First-principles data

Crystal	Symmetry	System	Functional	Remark	Result	experimental value
Ga2Al3P3As2	Imm2	neutral gallium-on-arsenic antisite (Ga_As), 30-atom cell, from the pure elements	SevenNet-0 (machine-learned potential)	-	E_form 1.78 eV	-
α2-trititanium aluminide(0001) surface	-	4.6 Å film	MACE-MPA-0 (machine-learned potential)	-	surface energy per unit area 1.75 J m⁻²	-
Pb4SSe3(110) surface	P4/mmm	15.1 Å film	HSE06 hybrid DFT	-	electron affinity χ 3.50 eV	-
InGaAlP3(010) surface	Imm2	8.0 Å film	DFT (PBEsol)	-	ionization energy 5.40 eV	-
Si2CGe	P-4m2	(100) surface, 8.7 Å film	optB88-vdW	-	calculated bandgap energy 0.00 eV	-
Ta2NbVO10	Pm	N substituting for O (site 9 of 10), 5% N	DFT (PBEsol)	-	lattice parameter along the a axis 3.878 angstrom; cell length b 3.787 angstrom; c lattice constant 12.76 angstrom; avg. dopant–NN distance (2 neighbors) 1.876 angstrom; change in average atomic volume 0.173 %	-
IrCoAl2	-	(110) film, about 8 Å thick, with Ag for the outermost Al	r2SCAN meta-GGA	-	magnetization M 0.44 μB per atom	-
Hf2ZrC2N	P3m1	neutral Zr vacancy, under +2.4% of biaxial strain in the (0001) plane, 24-atom cell, from the pure elements	PET-MAD-S 1.6 (machine-learned potential)	-	E_form 6.30 eV	-
rock-salt vanadium(IV) carbide(001) surface	-	8.3 Å film	DFT (PBE)	-	work function 4.18 eV	VC (Fm-3m): work function = 3.85 eV (298 K)
RhPtO4(010) surface	Cmmm	9.6 Å film	DFT (PBEsol)	-	work function 6.56 eV	-
YZnPO	R-3m	(11-20) surface, 3.8 Å film	DFT (PBE)	-	electron affinity χ 2.59 eV	-
TiTaCo6	P4/mmm	-	RPBE	-	volume per atom 12.0 A^3/atom	-
Ti2GeO6	C222	-	vdW-DF-cx	-	direction-averaged hole mass mh (harmonic mean) 2.232 m_0; largest normal-mode wavenumber at the simulation cell's Brillouin-zone center 991.4 cm^-1	-
willemite-II trisilicon tetranitride	I-43d	neutral vacancy on the nitrogen sublattice (V_N), 28-atom cell, Si-rich	DFT-LDA	doubtful: it includes the strain energy of another functional's geometry	E_form 3.53 eV	-
strontium diiodide(100) surface	Pnma	18.9 Å film	DFT (PBE)	-	surface energy per unit area 0.07 J m⁻²	-
BST 50/50	R3m	-	DFT (PBEsol)	-	ε(0) 105.1	Ba0.5Sr0.5TiO3 (alloy, Pm-3m): static permittivity = 1164 (dielectric measurement at 1 kHz)
TiVS4	P2/m	-	PBE+D3(BJ)	-	magnetization M 0.08 μB per atom	-
Sb4As3Br3	C2/m	two-dimensional (2D) nanosheet, 2 layers	DFT-LDA	-	mean density of states in a window of roughly ±0.2 eV centred on EF 0.129 states/eV per atom	-
ScCu2N2I(11-20) surface	P-6m2	9.7 Å film	DFT (PBEsol)	-	work function 4.38 eV	-
TaSe2	-	V substituting for Ta in a sheet, 1 in 12	r2SCAN meta-GGA	-	work function 4.82 eV	-
CuAl3	P4/mmm	cadmium substituting for aluminum (Cd_Al) (next to 12 Al), 1 in 24	DFT-LDA	doubtful: it includes the strain energy of another functional's geometry	energy of substitution 0.69 eV	-
HfSiC2	P1	B substituting for C (site 6 of 8), 1 in 16	PET-OMat-S (machine-learned potential)	-	energy of substitution 0.92 eV	-
Ni3Bi4(001) surface	C2/m	16.6 Å film	DFT-LDA	doubtful: it includes the strain energy of another functional's geometry	surface energy per unit area 0.80 J m⁻²	-
Al5InP6	Cm	(010) surface, 17.6 Å film	r2SCAN meta-GGA	-	ionization energy 5.91 eV	-
RhCo2	P-3m1	-	DFT (PBE)	-	c12 144.0 GPa; c13 114.3 GPa; c33 400.1 GPa; c44 89.37 GPa; maximum site-projected spin moment 1.810 μ_B; νH 0.284	-
Si2AsP	-	two-dimensional (2D) nanosheet	DFT (PBE)	doubtful	ionization energy 5.73 eV	-
zirconium(III) nitride	P63/mmc	neutral vacancy on the nitrogen sublattice (V_N), 36-atom cell, Zr-rich	r2SCAN meta-GGA	-	E_form -0.16 eV	-
In5P3As2(11-20) surface	R3m	4.3 Å film	r2SCAN meta-GGA	doubtful: it includes the strain energy of another functional's geometry	surface energy per unit area 0.52 J m⁻²	-
InSbTe3	C2/m	-	r2SCAN+rVV10	doubtful	mean density of states in a window of roughly ±0.2 eV centred on EF 0.157 states/eV per atom	-
RuNiCu(110) surface	I4mm	3.7 Å film	r2SCAN meta-GGA	doubtful: it includes the strain energy of another functional's geometry	surface energy per unit area 2.28 J m⁻²	-
CuAlSn2O6	R3	gallium substituting for aluminum (Ga_Al), 1 in 4	DFT (PBE)	-	energy of substitution 2.78 eV	-
TaNbC2	-	(10-10) film, about 8 Å thick, with Si for the outermost C	DFT (PBEsol)	-	work function 4.99 eV	-